Relaxed structures from a DFT study of Ce on Al's site in MgAl2O4 (Fd-3m)

They can include metastable forms and reference structures, such as a clean host or a free molecule. Learned potentials proposed many of the starting structures, and made any amorphous part.

A periodic cell (Al51CeMg26O104, charge -1, atomic moments summing to 1.4 μB), relaxed in r2SCAN with forces of up to 0.39 eV/Å left:
182
Lattice="12.1271 4.0424 0 4.0424 0 12.1271 0 -12.1271 4.0424" pbc="T T T"
Mg 9.069 1.01 1.02
O 4.157 0.002 1.791
O 1.912 -2.106 1.932
O 9.979 -2.128 1.911
O 12.23 0.15 1.942
Al 2.023 -4.017 2.038
Al 8.08 -2.015 2.022
Al 6.054 -0.005 2.011
Al 12.118 2.036 2.047
O 3.938 -4.136 2.139
O 6.181 -1.913 2.134
O 7.962 -0.106 2.141
O 10.187 2.119 2.136
Mg 7.085 -5.035 3.046
Mg 3.037 -0.956 3.047
Mg 11.095 -0.991 3.012
O 6.188 -8.209 3.938
O 11.976 -5.959 3.885
O 3.925 -5.939 3.935
O 10.181 -4.152 3.887
O 2.132 -4.143 3.937
O 7.967 -1.909 3.934
O 6.155 -0.108 3.933
O 4.157 -10.318 4.047
Al 8.088 -8.096 4.047
Al 2.004 -6.06 4.02
Al 10.088 -6.069 4.022
Al 12.075 -4.023 3.974
Al 6.056 -2.01 4.045
Al 10.068 1.997 4.045
O 11.962 2.103 3.95
O 1.824 -7.965 4.053
O 9.993 -7.985 4.147
O 8.187 -6.185 4.148
Al 4.04 -4.032 4.05
O 4.146 -2.122 4.15
O 12.217 -2.098 4.119
Al 8.061 -0.003 4.059
O 5.949 -3.925 4.153
O 1.779 0.006 4.162
O 9.974 0.097 4.154
O 8.183 1.893 4.18
Mg 0.903 -11.217 4.95
Mg 5.051 -7.076 5.02
Mg 9.115 -3.013 5.032
Mg 13.137 1.021 5.046
Mg 5.033 1.087 5.031
O 3.799 -8.357 5.811
Al 3.92 -10.244 5.916
O 5.91 -10.223 5.941
Al 1.905 -8.172 5.939
O 1.903 -6.206 5.93
O 9.999 -6.18 5.933
O 12.149 -3.923 5.852
O 5.952 -2.122 5.947
O 1.984 -10.084 6.022
O 8.187 -7.978 5.951
O 4.158 -3.925 5.956
Al 12.125 -2.018 6.033
O 8.199 0.096 5.969
O 9.998 1.89 5.964
Al 10.082 -8.095 6.068
Al 8.093 -6.055 6.06
O 7.994 -4.139 6.124
Al 6.078 -4.031 6.062
Al 4.043 -2.011 6.059
Al 10.109 -0.005 6.062
Al 8.1 2.011 6.109
Al 14.131 4.036 6.057
O 11.969 -8.215 6.189
O 6.174 -5.951 6.204
O 2.131 -1.917 6.177
O 10.224 -1.9 6.166
O 3.928 -0.105 6.161
O 12.027 -0.107 6.162
Mg 7.083 -9.109 7.1
Mg 3.051 -5.067 7.08
Mg 11.136 -5.06 7.054
Mg 7.071 -1.014 7.076
O 3.696 -10.437 7.749
O 1.77 -8.363 7.832
Al 1.868 -10.243 7.963
O 10.154 -8.227 7.989
O 8.076 -5.857 7.957
O 6.276 -4.063 7.962
Al 8.157 -3.992 8.041
O 3.936 -1.914 7.97
O 12.038 -1.901 7.953
O 10.243 -0.106 7.973
Ce 4.072 -8.138 8.104
Al 12.04 -8.14 8.127
Al 10.141 -2.005 8.081
Al 4.045 -0.003 8.07
Al 12.149 0.001 8.071
Al 14.154 2.019 8.077
O 12.125 -6.267 8.203
Al 6.194 -5.938 8.191
O 10.05 -3.904 8.178
O 8.241 -2.109 8.172
O 5.953 0.095 8.201
O 14.054 0.111 8.192
O 12.245 1.907 8.192
O 6.343 -7.792 8.339
O 4.326 -5.822 8.36
Mg 9.062 -7.069 9.106
Mg 5.049 -3.063 9.081
Mg 13.117 -3.039 9.083
Mg 9.127 0.981 9.121
O 12.206 -7.987 10.045
O 14.025 -6.176 9.955
O 8.235 -3.917 9.975
O 10.022 -2.125 9.986
O 4.142 0.093 9.99
O 12.25 0.104 9.983
O 14.033 1.912 9.987
O 6.074 -6.072 10.122
Al 12.109 -6.077 10.107
Al 10.121 -4.039 10.1
Al 8.09 -2.041 10.076
Al 6.057 -0.03 10.092
Al 14.156 0.003 10.111
Al 12.133 2.015 10.104
Al 6.185 -8.013 10.232
O 10.204 -5.951 10.232
Al 4.151 -5.943 10.229
O 12.014 -4.157 10.218
O 6.172 -1.938 10.199
O 14.295 -1.911 10.212
O 7.981 -0.157 10.181
O 10.238 2.126 10.214
O 6.226 -9.987 10.286
O 8.07 -8.204 10.326
O 3.93 -4.063 10.308
O 4.289 -7.809 10.372
Mg 3.042 -9.107 11.139
Mg 11.092 -9.112 11.141
Mg 11.145 -1.018 11.102
Mg 15.147 3.017 11.105
Mg 7.169 -4.962 11.208
O 14.26 -8.197 12.011
O 12.019 -5.944 12.021
O 10.215 -4.142 12.022
O 7.984 -1.958 11.978
O 6.174 -0.149 11.981
O 14.222 -0.094 12.027
O 12.02 2.126 12.017
O 8.017 -10.024 12.074
O 6.266 -8.201 12.123
Al 10.119 -6.058 12.146
O 3.924 -5.854 12.111
Al 12.123 -4.036 12.121
Al 6.065 -2.024 12.129
Al 14.15 -2.008 12.13
Al 8.112 -0.068 12.06
Al 10.107 2.001 12.118
O 4.163 -10.23 12.243
Al 6.094 -10.113 12.161
Al 8.14 -8.105 12.201
Al 4.019 -3.983 12.182
O 14.027 -3.925 12.226
O 12.238 -2.131 12.233
O 10.035 0.091 12.214
O 10.033 -7.97 12.287
O 8.231 -6.166 12.285
O 5.953 -3.899 12.273
O 4.143 -2.093 12.27
Mg 5.055 -7.066 13.12
Mg 13.126 -7.088 13.122
Mg 9.103 -3.018 13.149
O 12.223 -3.927 14.027
O 5.948 -10.241 14.055
Al 4.029 -10.117 14.129
O 8.23 -7.969 14.094
O 10.017 -6.163 14.068
Al 14.125 -4.048 14.12
O 3.899 -8.195 14.209
Al 10.131 -8.079 14.176
Al 8.096 -6.053 14.169
O 14.234 -5.961 14.231
O 6.177 -5.932 14.249
O 12.034 -8.201 14.268
Mg 7.069 -9.102 15.171

A periodic cell (Al51CeMg26O104, atomic moments summing to 0.9 μB), relaxed in r2SCAN with forces of up to 0.29 eV/Å left:
182
Lattice="12.1271 4.0424 0 4.0424 0 12.1271 0 -12.1271 4.0424" pbc="T T T"
Mg 9.081 1.01 1.015
O 4.154 0.035 1.832
O 1.909 -2.112 1.927
O 9.983 -2.125 1.912
O 12.23 0.142 1.938
Al 2.021 -4.022 2.034
Al 8.082 -2.016 2.019
Al 6.06 -0.008 2.015
Al 12.118 2.034 2.041
O 3.936 -4.138 2.134
O 6.18 -1.914 2.132
O 7.968 -0.104 2.136
O 10.192 2.126 2.137
Mg 7.086 -5.04 3.036
Mg 3.034 -0.986 3.042
Mg 11.102 -0.996 3.021
O 6.186 -8.208 3.938
O 11.989 -5.955 3.898
O 3.925 -5.937 3.93
O 10.187 -4.151 3.894
O 2.133 -4.145 3.941
O 7.973 -1.913 3.93
O 6.174 -0.119 3.927
O 11.979 2.114 3.947
Al 8.092 -8.091 4.042
Al 2.01 -6.06 4.027
Al 10.094 -6.067 4.024
Al 4.042 -4.029 4.041
Al 12.078 -4.024 3.981
Al 6.065 -2.023 4.041
Al 8.078 -0.009 4.049
Al 10.081 2.004 4.045
O 4.155 -10.296 4.076
O 1.834 -7.972 4.068
O 9.997 -7.979 4.147
O 8.188 -6.178 4.149
O 12.228 -2.101 4.135
O 5.953 -3.933 4.153
O 4.154 -2.12 4.152
O 1.824 0.036 4.161
O 9.981 0.101 4.155
O 8.183 1.896 4.169
Mg 0.933 -11.191 4.977
Mg 5.062 -7.064 5
Mg 9.111 -3.019 5.037
Mg 13.132 1.019 5.048
Mg 5.061 0.959 5.068
O 3.808 -8.318 5.836
Al 3.957 -10.221 5.947
Al 1.904 -8.167 5.943
O 8.196 -7.967 5.946
O 10.003 -6.173 5.937
O 4.163 -3.922 5.947
O 12.161 -3.928 5.865
O 5.955 -2.121 5.948
O 5.913 -10.209 5.964
O 1.921 -6.212 5.954
Al 12.122 -2.017 6.044
O 8.185 0.107 5.959
O 9.993 1.899 5.961
O 2.04 -10.084 6.084
Al 10.094 -8.087 6.064
Al 8.099 -6.053 6.06
O 7.988 -4.144 6.136
Al 6.078 -4.031 6.062
Al 4.042 -2.021 6.063
Al 10.106 0 6.063
Al 8.089 2.017 6.083
Al 14.132 4.031 6.065
O 11.984 -8.207 6.187
O 6.168 -5.961 6.209
O 2.128 -1.921 6.179
O 10.218 -1.899 6.166
O 3.92 -0.12 6.181
O 12.026 -0.106 6.168
Mg 7.124 -9.105 7.068
Mg 11.131 -5.056 7.064
Mg 3.023 -5.002 7.06
Mg 7.079 -1.018 7.078
O 1.793 -8.318 7.848
O 3.805 -10.337 7.852
Al 1.901 -10.22 8.004
O 10.172 -8.218 7.984
O 8.057 -5.878 7.966
O 6.259 -4.078 7.966
O 3.929 -1.922 7.975
O 12.027 -1.895 7.958
O 10.229 -0.1 7.971
Ce 4.04 -8.09 8.082
Al 12.064 -8.126 8.114
Al 8.147 -4 8.054
Al 10.13 -2.003 8.081
Al 4.041 -0.012 8.086
Al 12.133 0.009 8.077
Al 14.145 2.024 8.086
O 12.154 -6.248 8.203
Al 6.183 -5.948 8.165
O 10.039 -3.909 8.185
O 8.231 -2.114 8.179
O 5.95 0.103 8.186
O 14.037 0.119 8.2
O 12.238 1.913 8.197
O 6.292 -7.85 8.322
O 4.278 -5.835 8.317
Mg 9.08 -7.071 9.105
Mg 5.049 -3.054 9.085
Mg 13.087 -3.022 9.101
Mg 9.109 0.996 9.106
O 12.222 -7.982 10.032
O 14.042 -6.166 9.961
O 8.226 -3.919 9.982
O 10.019 -2.126 9.99
O 4.147 0.096 9.993
O 12.244 0.104 9.99
O 14.031 1.915 9.994
O 6.043 -6.085 10.085
Al 12.111 -6.073 10.109
Al 10.116 -4.039 10.105
Al 8.093 -2.033 10.085
Al 6.062 -0.02 10.093
Al 14.151 0.009 10.112
Al 12.129 2.016 10.108
O 6.162 -9.957 10.216
Al 6.181 -8.002 10.229
O 10.207 -5.954 10.232
Al 4.126 -5.947 10.223
O 12.014 -4.16 10.223
O 6.175 -1.93 10.2
O 14.298 -1.918 10.205
O 7.98 -0.141 10.189
O 10.229 2.124 10.215
O 8.051 -8.198 10.305
O 4.276 -7.85 10.334
O 3.93 -4.076 10.294
Mg 11.1 -9.108 11.132
Mg 11.13 -1.01 11.112
Mg 15.149 3.023 11.109
Mg 3.022 -9.105 11.169
Mg 7.151 -4.978 11.192
O 7.983 -10.026 12.035
O 14.257 -8.194 12.016
O 12.022 -5.948 12.02
O 10.214 -4.148 12.022
O 7.982 -1.942 11.99
O 6.175 -0.137 11.991
O 14.229 -0.102 12.021
O 12.015 2.127 12.023
Al 6.073 -10.109 12.143
O 6.25 -8.198 12.103
Al 10.117 -6.061 12.145
O 3.929 -5.873 12.094
Al 12.119 -4.036 12.127
Al 6.064 -2.021 12.127
Al 14.149 -2.009 12.134
Al 8.104 -0.051 12.078
Al 10.105 2.009 12.12
O 4.158 -10.231 12.24
Al 8.132 -8.104 12.189
Al 4.022 -3.991 12.176
O 14.025 -3.919 12.231
O 12.239 -2.127 12.23
O 10.025 0.102 12.233
O 10.023 -7.976 12.275
O 8.221 -6.172 12.271
O 5.951 -3.906 12.263
O 4.145 -2.1 12.263
Mg 5.055 -7.066 13.131
Mg 13.125 -7.087 13.133
Mg 9.104 -3.023 13.145
O 5.949 -10.234 14.044
O 12.227 -3.925 14.029
Al 4.032 -10.114 14.137
O 8.22 -7.976 14.08
O 10.011 -6.169 14.062
Al 14.129 -4.043 14.127
O 3.906 -8.193 14.217
Al 10.125 -8.083 14.17
Al 8.093 -6.055 14.16
O 14.242 -5.957 14.234
O 12.026 -8.202 14.267
O 6.176 -5.935 14.252
Mg 7.07 -9.103 15.167

A periodic cell (Al23CeMg12O48, charge +1), relaxed in HSE06:
84
Lattice="-8.0847 -4.0424 4.0424 -4.0424 4.0424 8.0847 -4.0424 8.0847 -4.0424" pbc="T T T"
O -5.908 6.154 -1.932
Al -3.982 6.166 -1.91
O -9.938 3.97 -0.123
O -5.977 7.952 -0.115
Al -2.023 2.022 0.005
Al -8.035 4.041 -0.048
O -7.96 5.916 0.044
Al -6.061 6.062 -0.001
O -4.162 6.208 -0.046
O -3.924 1.903 0.118
O -6.145 4.173 0.113
Mg -7.054 9.122 0.949
Mg -7.064 1.008 1.016
Mg -11.162 4.999 0.962
O -3.928 0.099 1.91
O -2.137 1.906 1.914
O -7.961 4.111 1.855
Al -8.141 5.958 1.908
O -6.214 5.97 1.93
O -8.274 7.887 1.888
Al -2.026 0 2.018
O -10.161 1.963 1.963
Al -4.04 2.019 2.02
Al -6.054 4.039 2.022
Al -10.004 0.059 2.12
O -5.943 2.133 2.126
O -4.152 3.94 2.13
O -10.046 6.119 2.078
O -8.154 -0.105 2.165
O -12.246 3.97 2.185
Mg -5.057 -1.011 3.022
Mg -4.99 7.044 3.013
Mg -9.045 3.083 3.079
O -8.279 5.924 3.845
O -10.236 7.887 3.849
O -8.211 -1.93 3.913
O -4.156 2.136 3.922
O -5.944 3.922 3.932
O -9.959 -0.105 3.97
Al -8.082 -0.002 4.042
Al -6.057 2.017 4.035
Al -4.033 4.041 4.034
Al -10.216 5.958 3.983
Ce -8.082 8.082 4.042
O -6.206 0.102 4.113
Al -12.172 4.041 4.089
O -7.954 1.927 4.17
O -10.269 4.111 4.163
O -12.08 5.916 4.164
O -5.929 8.279 4.233
O -7.886 10.242 4.238
Mg -11.108 1.008 5.06
Mg -7.048 4.995 5.075
Mg -11.174 9.122 5.07
O -8.011 0.102 5.918
O -3.93 4.159 5.945
O -10.193 5.97 5.909
Al -6.16 -0.061 5.963
O -6.151 1.868 5.972
O -12.011 4.173 5.979
Al -8.088 2.017 6.067
Al -10.102 4.039 6.07
Al -12.125 6.062 6.062
O -12.239 7.952 6.146
O -9.998 2.133 6.181
O -8.192 3.923 6.18
O -14.056 6.154 6.216
O -5.971 6.214 6.152
O -7.89 8.279 6.195
Mg -9.101 -1.011 7.067
Mg -5.073 3.087 7.05
Mg -9.111 7.044 7.134
O -8.202 2.136 7.968
O -9.993 3.94 7.972
O -12.17 6.208 7.961
Al -10.104 2.02 8.084
Al -8.089 4.041 8.09
Al -14.034 6.166 8.142
O -10.214 0.099 8.196
O -12.006 1.903 8.2
O -6.179 4.159 8.193
O -10.21 1.906 9.987
Al -10.105 0 10.098
Al -12.119 2.022 10.1

A periodic cell (Al23CeMg12O48, net moment 1 μB), relaxed in HSE06:
84
Lattice="-8.0847 -4.0424 4.0424 -4.0424 4.0424 8.0847 -4.0424 8.0847 -4.0424" pbc="T T T"
Al -6.063 8.078 -2.019
O -5.907 6.154 -1.935
Al -3.96 6.165 -1.91
O -9.908 3.978 -0.138
Al -8.016 4.04 -0.063
O -5.986 7.951 -0.112
Al -2.015 2.02 0.001
O -7.943 5.9 0.027
Al -6.055 6.062 -0.002
O -4.168 6.222 -0.031
O -3.919 1.899 0.119
O -6.123 4.172 0.108
Mg -11.17 4.951 0.947
Mg -7.076 1.009 1.014
Mg -7.069 9.105 0.962
O -7.94 4.101 1.828
O -8.303 7.851 1.807
O -3.927 0.098 1.912
O -2.132 1.905 1.915
Al -8.15 5.956 1.905
O -6.204 5.969 1.932
O -10.126 1.995 1.991
Al -4.034 2.018 2.019
Al -6.047 4.043 2.014
O -10.068 6.085 2.048
Al -9.998 0.079 2.118
O -5.935 2.132 2.123
O -4.141 3.938 2.125
O -8.137 -0.114 2.181
O -12.254 3.978 2.209
Mg -5.05 -1.015 3.039
Mg -4.996 7.059 3.033
Mg -9.023 3.131 3.093
O -8.308 5.831 3.809
O -10.308 7.851 3.813
O -8.205 -1.948 3.912
O -4.149 2.137 3.919
O -5.932 3.923 3.928
O -9.936 -0.115 3.98
Al -8.075 -0.003 4.041
Al -6.052 2.016 4.037
Al -4.025 4.039 4.031
Al -10.211 5.957 3.967
Ce -8.073 8.076 4.041
O -6.215 0.109 4.103
Al -12.179 4.04 4.101
O -7.947 1.943 4.169
O -10.288 4.101 4.177
O -12.089 5.901 4.174
O -7.845 10.326 4.272
Mg -11.103 1.009 5.041
Mg -11.154 9.105 5.047
Mg -7.058 4.998 5.059
O -8.014 0.109 5.902
O -3.922 4.156 5.939
O -10.184 5.969 5.913
Al -6.151 -0.083 5.966
O -6.145 1.874 5.972
O -12.008 4.172 5.993
Al -8.079 2.016 6.065
Al -10.102 4.043 6.07
Al -12.118 6.061 6.061
O -12.229 7.951 6.13
Al -14.135 8.078 6.054
O -9.994 2.132 6.181
O -8.189 3.923 6.184
O -14.052 6.153 6.21
O -5.965 6.206 6.151
O -7.847 8.314 6.277
Mg -9.077 -1.015 7.067
Mg -5.05 3.078 7.066
Mg -9.083 7.059 7.12
O -12.147 6.222 7.948
O -8.197 2.137 7.968
O -9.991 3.938 7.976
Al -10.098 2.018 8.083
Al -8.085 4.039 8.092
O -10.204 0.098 8.19
O -11.998 1.899 8.198
O -6.177 4.156 8.195
Al -14.026 6.165 8.156
O -13.923 4.272 8.312
O -10.201 1.905 9.985
Al -12.116 2.02 10.101

A periodic cell (Al23CeMg12O48, charge -1, net moment 2 μB), relaxed in HSE06 with forces of up to 0.23 eV/Å left:
84
Lattice="-8.0847 -4.0424 4.0424 -4.0424 4.0424 8.0847 -4.0424 8.0847 -4.0424" pbc="T T T"
Al -6.074 8.072 -2.008
O -5.919 6.161 -1.932
Al -3.943 6.175 -1.896
O -3.793 4.322 -1.778
O -9.888 3.987 -0.151
Al -7.999 4.036 -0.09
O -6.017 7.952 -0.102
Al -2 2.012 0.009
O -7.944 5.889 0.002
Al -6.063 6.056 -0.006
O -4.189 6.23 -0.013
O -3.915 1.902 0.122
O -6.109 4.164 0.087
Mg -11.191 4.9 0.932
Mg -7.091 1.016 1.015
Mg -7.1 9.101 0.989
O -7.933 4.082 1.787
O -8.324 7.81 1.792
O -3.938 0.104 1.913
O -2.138 1.903 1.922
Al -8.187 5.938 1.88
O -6.21 5.959 1.917
O -10.095 2.017 2.029
Al -4.04 2.023 2.021
Al -6.052 4.05 2.003
O -10.122 6.083 2.001
Al -10 0.077 2.123
O -5.939 2.139 2.123
O -4.143 3.942 2.129
O -8.128 -0.119 2.19
O -12.275 3.987 2.235
Mg -5.059 -1.01 3.048
Mg -9.011 3.192 3.113
Mg -5.044 7.056 3.068
O -8.409 5.743 3.716
O -10.333 7.809 3.799
O -8.187 -1.945 3.937
O -4.16 2.145 3.925
O -5.951 3.944 3.927
Al -10.244 5.938 3.937
O -9.934 -0.119 3.996
Al -8.078 0.004 4.045
Al -6.07 2.037 4.041
Al -4.041 4.047 4.042
O -6.222 0.129 4.095
Al -12.214 4.035 4.125
Ce -8.064 8.038 4.06
O -7.961 1.955 4.162
O -10.337 4.081 4.19
O -12.122 5.889 4.18
O -7.796 10.358 4.326
Mg -11.109 1.016 5.034
Mg -7.091 5.112 5.031
Mg -11.134 9.101 5.023
O -8.028 0.129 5.902
O -10.206 5.959 5.913
Al -6.16 -0.081 5.964
O -6.17 1.892 5.953
O -3.917 4.143 5.953
O -12.036 4.163 6.016
Al -14.132 8.072 6.05
Al -8.083 2.037 6.054
Al -10.12 4.051 6.072
Al -12.13 6.056 6.06
O -12.225 7.952 6.107
O -10 2.139 6.185
O -8.197 3.945 6.172
O -14.056 6.16 6.205
O -5.917 6.181 6.207
Mg -9.076 -1.01 7.065
Mg -5.034 3.02 7.089
Mg -9.057 7.056 7.081
O -12.136 6.231 7.935
O -8.199 2.145 7.964
O -9.994 3.943 7.981
Al -10.102 2.023 8.084
Al -8.081 4.047 8.082
O -10.211 0.104 8.186
O -12.002 1.902 8.209
O -6.17 4.143 8.206
Al -14.019 6.176 8.181
O -13.901 4.324 8.331
O -10.202 1.903 9.985
Al -12.115 2.012 10.124

A periodic cell (Al23CeMg12O48, charge -2, net moment 3 μB), relaxed in HSE06 with forces of up to 0.21 eV/Å left:
84
Lattice="-8.0847 -4.0424 4.0424 -4.0424 4.0424 8.0847 -4.0424 8.0847 -4.0424" pbc="T T T"
O -5.923 6.17 -1.951
Al -3.928 6.198 -1.908
O -3.711 4.398 -1.709
O -9.897 4 -0.169
Al -7.986 4.029 -0.126
O -6.046 7.952 -0.118
Al -1.999 2.032 0.007
O -6.09 4.126 0.007
O -7.946 5.882 -0.02
Al -6.061 6.03 -0.044
O -4.209 6.244 -0.028
O -3.914 1.91 0.122
Mg -11.186 4.901 0.938
Mg -7.113 1.033 0.992
Mg -7.113 9.082 1.015
O -7.903 4.052 1.731
O -6.188 5.9 1.829
O -8.318 7.788 1.816
O -3.943 0.107 1.902
O -2.141 1.91 1.918
Al -8.159 5.92 1.877
Al -2.039 -0.008 2.027
Al -4.039 2.023 2.015
Al -6.039 4.028 1.954
O -10.133 6.08 1.992
O -10.072 2.122 2.052
O -5.932 2.126 2.118
O -4.137 3.935 2.121
O -8.095 -0.094 2.226
Al -9.959 0.164 2.165
O -12.293 4 2.226
Mg -5.06 -1.007 3.042
Mg -5.171 7.023 3.125
Mg -8.968 3.3 3.156
O -8.464 5.572 3.66
O -10.308 7.788 3.805
O -8.177 -1.94 3.946
O -4.153 2.143 3.929
O -5.951 3.935 3.924
O -9.898 -0.094 4.029
Al -6.059 2.043 4.048
Al -4.054 4.057 4.036
Al -10.247 5.919 3.964
Al -8.051 0.009 4.072
O -6.201 0.135 4.118
Al -12.25 4.029 4.138
Ce -7.994 7.938 4.13
O -7.944 1.971 4.18
O -10.393 4.052 4.221
O -12.144 5.882 4.178
O -7.81 10.34 4.314
Mg -11.131 1.033 5.011
Mg -7.099 5.166 5.025
Mg -11.108 9.082 5.011
O -8.006 0.135 5.923
O -10.295 5.901 5.935
Al -6.132 -0.103 5.992
O -6.139 1.88 5.984
O -12.116 4.126 6.034
O -3.924 4.154 5.951
Al -8.075 2.043 6.065
Al -10.169 4.029 6.084
Al -12.168 6.03 6.062
O -12.241 7.952 6.078
O -10.006 2.126 6.191
O -8.2 3.935 6.173
O -14.075 6.171 6.201
O -5.896 6.216 6.228
Mg -8.998 7.023 6.952
Mg -9.082 -1.007 7.064
Mg -5.027 3.041 7.097
O -12.151 6.244 7.914
O -8.195 2.143 7.971
O -10.003 3.935 7.986
Al -10.109 2.023 8.084
Al -8.087 4.057 8.07
O -10.221 0.107 8.181
O -12.002 1.91 8.21
O -6.173 4.154 8.199
Al -14.031 6.198 8.196
O -13.833 4.398 8.413
O -10.205 1.91 9.983
Al -10.096 -0.008 10.085
Al -12.116 2.031 10.125

A periodic cell (Al23CeMg12O48, charge -3, net moment 4 μB), relaxed in HSE06 with forces of up to 0.14 eV/Å left:
84
Lattice="-8.0847 -4.0424 4.0424 -4.0424 4.0424 8.0847 -4.0424 8.0847 -4.0424" pbc="T T T"
O -5.935 6.22 -1.918
Al -3.927 6.203 -1.894
O -3.642 4.436 -1.646
O -9.878 3.999 -0.183
Al -7.972 4.027 -0.132
O -6.059 7.969 -0.091
Al -1.99 2.03 0.011
O -6.08 4.136 0.019
O -7.942 5.876 -0.027
Al -6.069 6.043 -0.033
O -4.224 6.254 -0.004
O -3.918 1.922 0.106
Mg -11.197 4.846 0.923
Mg -7.104 1.032 0.992
Mg -7.132 9.078 1.051
O -7.894 4.054 1.724
O -6.204 5.907 1.844
O -8.365 7.772 1.766
O -3.948 0.125 1.905
O -2.136 1.924 1.925
Al -8.178 5.922 1.873
O -10.135 6.03 1.946
Al -2.042 0.006 2.049
Al -4.038 2.035 2.003
O -10.06 2.17 2.048
Al -6.039 4.039 1.953
Al -9.963 0.142 2.149
O -5.929 2.136 2.115
O -4.133 3.943 2.119
O -8.088 -0.104 2.215
O -12.301 4.012 2.254
Mg -5.049 -1.01 3.044
Mg -8.964 3.337 3.16
Mg -5.221 7.04 3.154
O -8.489 5.553 3.65
O -10.415 7.731 3.697
O -4.151 2.149 3.929
O -5.95 3.95 3.924
O -8.156 -1.949 3.951
O -9.877 -0.109 4.027
Al -6.061 2.055 4.045
Al -4.051 4.061 4.035
Al -10.261 5.912 3.966
Al -8.052 0.014 4.051
O -6.211 0.143 4.087
Ce -8.068 7.98 4.122
O -7.944 1.986 4.166
Al -12.265 4.026 4.163
O -10.408 4.038 4.235
O -12.162 5.862 4.2
O -7.808 10.393 4.328
Mg -11.125 1.023 4.982
Mg -7.114 5.221 5.031
Mg -11 9.02 5.026
O -8.021 0.143 5.881
O -3.91 4.142 5.95
Al -6.148 -0.14 5.953
O -6.141 1.885 5.966
O -10.307 5.857 5.952
Al -14.121 8.067 6.038
Al -8.065 2.039 6.064
Al -10.175 4.012 6.093
O -12.129 4.109 6.058
Al -12.167 6.016 6.076
O -12.23 7.941 6.071
O -10 2.114 6.193
O -8.194 3.929 6.177
O -14.072 6.169 6.211
O -5.86 6.18 6.249
Mg -9.007 7.08 6.872
Mg -9.041 -0.999 7.069
Mg -5.038 3.04 7.094
O -12.143 6.243 7.921
O -8.166 2.124 7.982
O -9.993 3.918 7.998
Al -10.09 2.011 8.087
Al -8.079 4.056 8.07
O -10.213 0.102 8.177
O -12 1.91 8.209
O -6.169 4.159 8.212
Al -14.03 6.201 8.214
O -13.832 4.416 8.437
O -10.194 1.904 9.982
Al -12.101 2.019 10.13

A periodic cell (Al23CeMg12O48, charge -2, net moment 3 μB), relaxed in HSE06 with forces of up to 0.14 eV/Å left:
84
Lattice="-8.0847 -4.0424 4.0424 -4.0424 4.0424 8.0847 -4.0424 8.0847 -4.0424" pbc="T T T"
Al -6.081 8.081 -1.991
O -5.924 6.191 -1.91
Al -3.927 6.21 -1.88
O -3.739 4.388 -1.742
O -9.858 4.011 -0.173
Al -7.971 4.036 -0.119
O -6.041 7.966 -0.076
Al -2.004 2.015 0.005
O -7.931 5.88 -0.012
Al -6.061 6.054 -0.01
O -4.197 6.244 0.001
O -3.919 1.906 0.113
O -6.083 4.146 0.053
Mg -11.212 4.846 0.91
Mg -7.096 1.02 1.005
Mg -7.13 9.09 1.059
O -7.91 4.062 1.758
O -8.366 7.756 1.765
O -3.943 0.109 1.909
O -2.144 1.909 1.922
Al -8.189 5.915 1.871
O -6.196 5.923 1.883
Al -4.04 2.022 2.02
Al -6.042 4.04 1.98
O -10.144 6.032 1.977
Al -9.986 0.132 2.138
O -10.062 2.073 2.058
O -5.934 2.13 2.121
O -4.137 3.932 2.13
O -8.117 -0.114 2.2
O -12.295 4.014 2.266
Mg -5.051 -1.019 3.05
Mg -8.985 3.253 3.137
Mg -5.127 7.061 3.102
O -8.433 5.68 3.687
O -10.362 7.753 3.755
O -8.191 -1.953 3.933
O -4.157 2.138 3.932
O -5.956 3.941 3.923
Al -10.25 5.915 3.935
O -9.924 -0.114 4.006
Al -8.076 0.002 4.047
Al -6.07 2.034 4.041
Al -4.049 4.045 4.046
O -6.228 0.121 4.088
Ce -8.066 8.049 4.06
O -7.962 1.959 4.16
Al -12.241 4.037 4.154
O -10.363 4.063 4.213
O -12.135 5.879 4.191
O -7.758 10.439 4.368
Mg -11.119 1.021 5.028
Mg -7.104 5.138 5.022
Mg -11.062 9.091 4.993
O -8.035 0.123 5.894
O -6.178 1.886 5.943
O -10.242 5.921 5.93
Al -6.167 -0.126 5.955
O -12.068 4.145 6.042
O -3.922 4.143 5.956
Al -14.118 8.08 6.042
Al -8.08 2.034 6.054
Al -10.142 4.039 6.083
Al -12.134 6.053 6.062
O -12.204 7.964 6.081
O -10 2.129 6.19
O -8.199 3.941 6.169
O -14.037 6.189 6.197
O -5.92 6.197 6.205
Mg -9.02 7.062 6.992
Mg -9.07 -1.016 7.074
Mg -5.025 2.985 7.103
O -12.127 6.241 7.927
O -8.192 2.139 7.966
O -9.992 3.932 7.988
Al -10.104 2.021 8.084
Al -8.078 4.045 8.077
O -10.217 0.108 8.18
O -12.01 1.904 8.205
O -6.168 4.146 8.204
Al -14.008 6.204 8.194
O -13.875 4.381 8.384
O -10.206 1.908 9.98
Al -12.122 2.014 10.119
